1. MgO₃Si [C2/m, monoclinic], (100) facet, 12.6 Å thick film: DFT (PBE) conduction band minimum below the vacuum level 3.24 eV
2. MgNiO₂ [R-3m, rhombohedral], (10-10) facet, 3.5 Å thick film: DFT (PBE) conduction band minimum below the vacuum level 4.31 eV
3. SiHfO4 [P4/nbm], (100) surface, 5.0 Å film: revPBE conduction band minimum below the vacuum level 2.65 eV
4. β-Si3N4 [P63/m], (0001) surface, 7.3 Å film: SCAN conduction band minimum below the vacuum level 3.88 eV [measured: Si3N4 (amorphous): electron affinity = 2 eV]
5. SnGeSb2Te5 [Cm], (010) surface, 12.2 Å film: HSE06 hybrid DFT conduction band minimum below the vacuum level 3.88 eV
6. ordered Sc₀.₅In₀.₅N, (110) thin film, t_film ≈ 9 Å, surface ∥ parent {100}_cubic: vdW-DF2 conduction band minimum below the vacuum level 3.96 eV
7. ordered InTe₀.₅Se₀.₅ [C2/m, monoclinic], two-dimensional crystal, 2 ML: DFT-LDA conduction band minimum below the vacuum level 4.36 eV
8. ordered Ge₀.₇₅Si₀.₂₅ [Imm2, orthorhombic], (010) facet, hydrogen-terminated film, 19.6 Å thick: DFT (PBE) conduction band minimum below the vacuum level 3.87 eV
9. ordered SrHf₀.₅Zr₀.₅N₂ [C2/m, monoclinic], (010) facet, 8.3 Å thick film: DFT (PBEsol) conduction band minimum below the vacuum level 2.20 eV
10. hexagonal SeZn, (11-20) facet, 8.1 Å thick film: DFT (PBEsol) conduction band minimum below the vacuum level 3.89 eV [measured: SeZn (F-43m): electron affinity = 4.09 eV (300 K)]
11. ScIn3Te4 [I-42m], (100) surface, 8.3 Å film: DFT (PBEsol) conduction band minimum below the vacuum level 4.45 eV
12. NbMoReS6 [Cm], sheet, 3 layers: PBE0 (remark: doubtful) conduction band minimum below the vacuum level 4.18 eV
13. strontianite (CO₃Sr), (001) facet, 12.6 Å thick film: DFT (PBEsol) (remark: doubtful) conduction band minimum below the vacuum level 0.72 eV
14. Ge₂O₆Ti [C2, monoclinic], (001) facet, 5.9 Å thick film: revTPSS conduction band minimum below the vacuum level 4.84 eV
15. Al2PAs [P3m1], (11-20) surface, 4.0 Å film: HSE06@PBE conduction band minimum below the vacuum level 3.41 eV
16. Br₂Cs₂I₄Sn [I4/mmm, tetragonal], (101) facet, 6.8 Å thick film: vdW-DF2 conduction band minimum below the vacuum level 5.03 eV
17. GeTe, (11-20) film, about 13 Å thick: DFT (PBE) conduction band minimum below the vacuum level 4.09 eV
18. Al₂O₃, (0001) thin film, roughly 13 Å in thickness, outermost Al sites occupied by Ga: DFT-LDA conduction band minimum below the vacuum level 2.62 eV
19. In3Se2S [Cm], sheet, 2 layers: rev-vdW-DF2 (remark: doubtful) conduction band minimum below the vacuum level 5.07 eV
20. BiSbSeTe2 [R3m], sheet, 2 layers: DFT-LDA (remark: doubtful) conduction band minimum below the vacuum level 4.74 eV
21. HfO2, (100) film, about 10 Å thick: LAK conduction band minimum below the vacuum level 2.96 eV
22. ordered Hf₀.₅Ti₀.₅O₂ [P2/c, monoclinic], (001) facet, 7.6 Å thick film: DFT (PBEsol) conduction band minimum below the vacuum level 3.72 eV
23. ordered CuIn₀.₅Al₀.₅O₂ [C2/m, monoclinic], (010) facet, 7.7 Å thick film: DFT (PBE) conduction band minimum below the vacuum level 4.42 eV
24. zinc-blende ClCu, (110) facet, 11.2 Å thick film: HSE06 hybrid DFT conduction band minimum below the vacuum level 3.47 eV
25. HfZrO4 [Pc], (010) surface, 5.0 Å film: DFT (PBEsol) conduction band minimum below the vacuum level 3.84 eV
26. alpha-GeSe [Pnma, orthorhombic], two-dimensional crystal, 2 ML: optB88-vdW conduction band minimum below the vacuum level 3.72 eV [measured: GeSe (Pnma): electron affinity = 4.27 eV (ionisation energy less the band gap)]
27. epsilon-InSe [P-6m2, hexagonal], two-dimensional crystal, 2 ML: PBE+D3(BJ) conduction band minimum below the vacuum level 4.61 eV [measured: InSe (layered, R3m): electron affinity = 4.45 eV (few layers)]
28. ordered Mg₀.₂₅Cd₀.₂₅Zn₀.₅S [Cm, monoclinic], (010) facet, 9.8 Å thick film: DFT (PBEsol) conduction band minimum below the vacuum level 3.76 eV
29. BiIn₂SbTe₆, two-dimensional crystal: HSE06 hybrid DFT (remark: doubtful) conduction band minimum below the vacuum level 5.00 eV
30. O₂Zr, (001) thin film, roughly 8 Å in thickness, outermost Zr sites occupied by Ge: HSE06@PBE conduction band minimum below the vacuum level 3.89 eV
31. B3 MgO, (110) facet, 8.0 Å thick film: DFT (PBE) conduction band minimum below the vacuum level 2.50 eV [measured: MgO (Fm-3m): electron affinity = 1 eV]
32. stishovite (SiO2) [P42/mnm], (110) surface, 15.0 Å film: PBE+D3 conduction band minimum below the vacuum level 4.15 eV [measured: SiO2 (amorphous): electron affinity = 0.9 eV (298 K)]